First-principles data

InScO3 (space group P3m1), (11-20) surface, 11.8 Å film by HSE → electron affinity χ 2.6 eV
α-NaVO3 (001) surface, 11.1 Å slab by GGA-PBEsol → electron affinity χ 3.9 eV
monoclinic Sn2Pt2S7Se (space group Cm), two-dimensional (2D) nanosheet, 2 layers thick by DFT-LDA (remark: doubtful) → electron affinity χ 5.3 eV
tetragonal K2NaCl3 (110) surface (space group I4/mmm), 6.2 Å slab by DFT-LDA → electron affinity χ 1.9 eV
In2Ga2Se3S, two-dimensional (2D) nanosheet by PBE+D4 (remark: doubtful) → electron affinity χ 4.4 eV
Ge3Si (space group C2/m), (100) surface, 19.5 Å film, hydrogen-capped by GGA-PBEsol → electron affinity χ 3.8 eV
trigonal CdMnTe2 (11-20) surface (space group P3m1), 9.0 Å slab by r²SCAN (remark: not the ground state) → electron affinity χ 4.0 eV
MoW3Se6Te2, two-dimensional (2D) nanosheet by GGA-PBEsol (remark: doubtful) → electron affinity χ 3.5 eV
zinc blende BN (110) surface, 10.3 Å slab by HSE06@PBE → electron affinity χ 3.6 eV [measured: BN (cubic, F-43m): electron affinity -0.3 eV]
α-GeS, two-dimensional (2D) nanosheet, 2 layers thick by rev-vdW-DF2 → electron affinity χ 3.7 eV [measured: GeS (Pnma): electron affinity 4.11 eV (photoemission ionisation energy minus band gap)]
CaHfO2Te (space group I4mm), (100) surface, 7.6 Å film by r²SCAN → electron affinity χ 1.7 eV
monoclinic HfZrP2Cl2 (space group Pm), two-dimensional (2D) nanosheet, 2 layers thick by HSE06@PBE (remark: doubtful) → electron affinity χ 5.0 eV
wurtzite HgSe (11-20) surface (space group P63mc), 10.9 Å slab by DFT-LDA → electron affinity χ 4.9 eV
chalcopyrite CdSiAs2 (110) surface (space group I-42d), 8.5 Å slab by GGA-PBE → electron affinity χ 4.3 eV [measured: CdSiAs2 (chalcopyrite, I-42d): electron affinity 3.85 eV]
rhombohedral MgS2 (11-20) surface (space group R-3m), 5.9 Å slab by HSE → electron affinity χ 3.3 eV
LiAlS2 (space group R3m), (11-20) surface, 3.8 Å film by HSE06@PBE → electron affinity χ 2.6 eV
orthorhombic ordered InP0.4Sb0.6 (100) surface (space group Imm2), 6.6 Å slab by HSE03 → electron affinity χ 4.4 eV
tetragonal ordered Mg0.2Cd0.8Se (100) surface (space group I-4m2), 8.6 Å slab by GGA-PBEsol → electron affinity χ 4.3 eV
trigonal AlBN2 (11-20) surface (space group P3m1), 7.1 Å slab by DFT-LDA → electron affinity χ 2.7 eV
Ge2SeS, sheet by HSE → electron affinity χ 3.0 eV
trigonal ordered In0.5Al0.5Sb (11-20) surface (space group P3m1), 8.9 Å slab by GGA-PBEsol → electron affinity χ 3.9 eV
rhombohedral ordered In0.5Al0.5N (11-20) surface (space group R3m), 9.9 Å slab by GGA-PBEsol → electron affinity χ 4.3 eV
rhombohedral KYS2 (11-20) surface (space group R-3m), 6.1 Å slab by HSE06@PBE → electron affinity χ 1.9 eV
cubic CdTe (110) surface, 11.7 Å slab by revPBE → electron affinity χ 3.8 eV [measured: CdTe (zinc blende, F-43m): electron affinity 4.28 eV (300 K)]
BiSbTe3, two-dimensional (2D) nanosheet by GGA-PBE → electron affinity χ 4.5 eV
β-Si3N4 (space group P63/m), (0001) surface, 7.3 Å film by PBE0@PBE → electron affinity χ 3.1 eV [measured: Si3N4 (amorphous): electron affinity 2 eV]
rhombohedral CdBe4S3Se2 (11-20) surface (space group R3m), 7.2 Å slab by GGA-PBEsol → electron affinity χ 3.4 eV
rhombohedral SnBiSbTe4 (space group R3m), two-dimensional (2D) nanosheet, 2 layers thick by DFT-LDA → electron affinity χ 4.6 eV
ilmenite-type MgSnO3 (0001) surface, 14.1 Å slab by PBE+D3(BJ) → electron affinity χ 3.2 eV
orthorhombic ordered Sn0.5Ge0.5Se (space group Pmc21), two-dimensional (2D) nanosheet, 2 layers thick by HSE06@PBE (remark: doubtful) → electron affinity χ 3.1 eV
monoclinic SnGeSTe (010) surface (space group Cm), 6.3 Å slab by WC → electron affinity χ 4.1 eV
In2PSb, (11-20) film, about 9 Å thick ({110} on the underlying cubic axes), with As for the outermost Sb by HSE → electron affinity χ 3.9 eV